First-principles data

formula, space group, case, theory, volume [Å³/atom], lab value
In2AlGaAs2Bi2, Pmm2, (1+1) SL, DFT (PBEsol), 30, -
CsSnP, P63mc, -, PET-OMAD-S (machine-learned potential), 32, -
HgZnSiSe4, I-4, -, PET-OMAD-S (machine-learned potential), 24, -
MgZnSe2, Pca21, (2+2) SL, PET-OMat-S (machine-learned potential), 25, -
CrFeC2, P-6m2, -, DFT (PBE), 10, -
Cs2TlInCl6, Fm-3m, 1 + 1 superlattice, DFT (PBE), 36, -
TaNbC2, Pmm2, -, r2SCAN meta-GGA, 12, -
PbSnTeSe, P4/mmm, -, PET-OMat-S (machine-learned potential), 32, -
Ru4Zn2SnGe, P4/mmm, (1+1) SL, r2SCAN meta-GGA, 14, -
La3Sc, Imm2, -, DFT (PBEsol), 32, -
NiAs-type MoN, -, -, DFT (PBE), 10, MoN (P63mc): volume 10.01 Å³/atom (diffraction)
MoO3, P4/nmm, -, DFT-LDA, 14, MoO3 (Pnma): volume 12.69 Å³/atom (diffraction)
Mo2S2TeSe, R3m, (1+1) SL, PET-OMat-S+D3(BJ) (machine-learned potential), 19, -
Co2Pt2CuNi, Pmm2, (1+1) SL, PET-OMat-S (machine-learned potential), 13, -
Mg2CdP2, P-4m2, -, MACE-MPA-0 (machine-learned potential), 20, -
NaAgAu2O2, Cmme, (2+2) SL, DFT (PBEsol), 18, -